Calculated properties

[LDA] Sr7LaPt2 [C2], compare: mixture: volume in LDA = 40.41 Å³ per atom, formation energy in LDA = -0.412 eV per atom
[LDA] SrAg4Sb2 [R-3m], compare: mixture: volume in LDA = 21.58 Å³ per atom, formation energy in LDA = -0.319 eV per atom [observed: volume 23.19 Å³/atom (295 K, diffraction)]